Calculated properties

| crystal | symmetry | system | theory | result | experiment |
|---|---|---|---|---|---|
| BaGe₂SeS₄ | C2, no. 5 | - | r2SCANh | calculated minimum direct band gap 3.58 eV; mass density 3.88 g/cm³; energy relative to competing phases 44 meV/atom | - |
| CsRbO | P-62m | - | r2SCAN+rVV10 | calculated minimum direct band gap 2.40 eV | - |
| β-V₂O₅ | P2₁/m, no. 11 | - | HSE | calculated minimum direct band gap 3.21 eV | V2O5 (Pmmn): smallest direct gap 2.3 eV (powder, diffuse reflectance) |
| LuCuTe2 | P21/m | - | HSE | calculated minimum direct band gap 1.26 eV | - |
| Pb₃S₂I₂ | C2/m, no. 12 | - | HSE | calculated minimum direct band gap 1.91 eV | - |
| AuNbI6 | P-31c | - | HSE | calculated minimum direct band gap 0.45 eV | - |
| LuTaO₄ | P2/c, no. 13 | - | HSE | calculated minimum direct band gap 6.16 eV; mass density 9.40 g/cm³; energy relative to competing phases -60 meV/atom | LuTaO4 (phase not stated): density 9.75 g/cm³ |
| CrOF | Cmcm, no. 63 | - | r2SCAN+rVV10 | calculated minimum direct band gap 2.05 eV | - |
| Rb₂Ag₂SnTe₄ | Fmm2, no. 42 | - | HSE | calculated minimum direct band gap 1.27 eV; mass density 5.34 g/cm³; energy relative to competing phases -9 meV/atom | - |
| VSiF₆ | R3̄, no. 148 | - | r2SCAN+U | calculated minimum direct band gap 3.84 eV | - |
| BaLuF₅ | P4/mmm, no. 123 | - | HSE | calculated minimum direct band gap 8.75 eV | - |
| Ca₂YH₇ | Imm2, no. 44 | - | r2SCANh | calculated minimum direct band gap 2.62 eV; mass density 2.63 g/cm³; energy relative to competing phases 49 meV/atom | - |
| YbHf₃O₇ | Cmcm, no. 63 | - | r2SCANh | calculated minimum direct band gap 0.67 eV; mass density 10.02 g/cm³; energy relative to competing phases 54 meV/atom | - |
| RbBaBr₃ | Pnma, no. 62 | - | r²SCAN | calculated minimum direct band gap 4.97 eV | - |
| Ag₃PS₄ | Pmn2₁, no. 31 | - | HSE | calculated minimum direct band gap 2.35 eV | optical gap 2.43 eV (at room temperature, by diffuse reflectance) |
| Ba₂TaSbO₆ | R3, no. 146 | - | r2SCANh | calculated minimum direct band gap 3.87 eV; mass density 6.90 g/cm³; energy relative to competing phases 117 meV/atom | - |
| RbAsF₆ | R3̄m, no. 166 | - | HSE | calculated minimum direct band gap 8.08 eV | - |
| Li₂CoRhO₄ | Imma, no. 74 | - | r2SCAN+U | calculated minimum direct band gap 1.57 eV | - |
| K₃OsN₃ | R3̄c, no. 167 | - | r2SCAN+rVV10 | calculated minimum direct band gap 2.34 eV | - |
| K₂BaSbH | P4/mbm, no. 127 | - | HSEsol | calculated minimum direct band gap 1.17 eV; calculated band gap including spin-orbit coupling 0.87 eV; mass density 3.66 g/cm³; energy relative to competing phases 17 meV/atom | - |
| Na₂PS₃ | C2/m, no. 12 | - | HSE | calculated minimum direct band gap 4.20 eV | - |
| NaYThS₄ | I2₁2₁2₁, no. 24 | no spin | r²SCAN | calculated minimum direct band gap 2.60 eV | - |
| K₅AuSb₂ | R3̄m, no. 166 | - | HSE | calculated minimum direct band gap 1.78 eV | - |
| Cd₂Al₆Se₂S₉ | P1, no. 1 | - | HSE | calculated minimum direct band gap 3.64 eV | - |
| CdGeN₂ | I4̄2d, no. 122 | - | HSE | calculated minimum direct band gap 2.06 eV | - |
| Sr₂YbRuO₆ | P2₁/c, no. 14 | - | r²SCAN | calculated minimum direct band gap 0.76 eV | - |
| CuFeO₂ | I4̄2d, no. 122 | - | r2SCAN+U | calculated minimum direct band gap 0.39 eV | - |
| HgZn₄Te₅ | I4̄, no. 82 | - | HSE | calculated minimum direct band gap 1.65 eV; mass density 6.06 g/cm³; energy relative to competing phases 4 meV/atom | - |
| Mo₃Se₂S₄ | Cmcm, no. 63 | - | HSE | calculated minimum direct band gap 1.62 eV | - |
| YbSbO₄ | Cmmm, no. 65 | - | HSE | calculated minimum direct band gap 3.21 eV; mass density 7.69 g/cm³ | - |
| K₂SrP₆ | P6/mmm, no. 191 | - | LAK | calculated minimum direct band gap 1.39 eV | - |
| SbTeBr | P3m1, no. 156 | - | HSE | calculated minimum direct band gap 1.26 eV | - |